MACE-MPA-0 (machine-learned potential) run on tetragonal Al2YLaO6 [P4/mmm, #123], +3% equibiaxial strain in (001), other strain components zero finished: strain energy per atom = 25.77 meV/atom, average in-plane stress (tensile positive) = 12.05 GPa
GGA-PBEsol run on monoclinic ordered In0.25Al0.75P [Pm, #6] finished: hole eff. mass (directional harmonic avg.) = 0.366 m_e
r2SCAN+rVV10 run on α-LiFeO2-type lithium indium oxide, biaxially strained by -1.5% in the (001) plane finished: theoretical E_gap = 2.5 eV; vs experiment: unstrained LiInO2 (tetragonal, I41/amd): band gap = 4.0 eV (powder, UV-vis diffuse reflectance)
GGA-PBE run on ZrHfS2Se2, two-dimensional crystal, biaxial in-plane strain ε = +3% (remark: doubtful) finished: ionization potential (IP) = 6.1 eV
PET-MAD-S 1.6 (machine-learned potential) run on ZnSiN2 [P3m1], +3% biaxial strain in the (11-20) plane finished: cell volume per atom = 11 Å³ per atom
GGA-PBE run on trigonal Ni2Pd5Co3 [P3m1, #156], +3% [11-20] uniaxial strain finished: cell volume per atom = 13 Å³ per atom
WC run on cubic lithium oxide [Fm-3m, #225], +3.6% equibiaxial strain in (110), other strain components zero finished: lowest zone-centre optic mode frequency (negative when imaginary) = 354.4 cm^-1
GGA-PBE run on AlB2-type yttrium diboride finished: cell volume per atom = 12 Å³ per atom; vs experiment: volume = 12.12 Å³/atom (diffraction)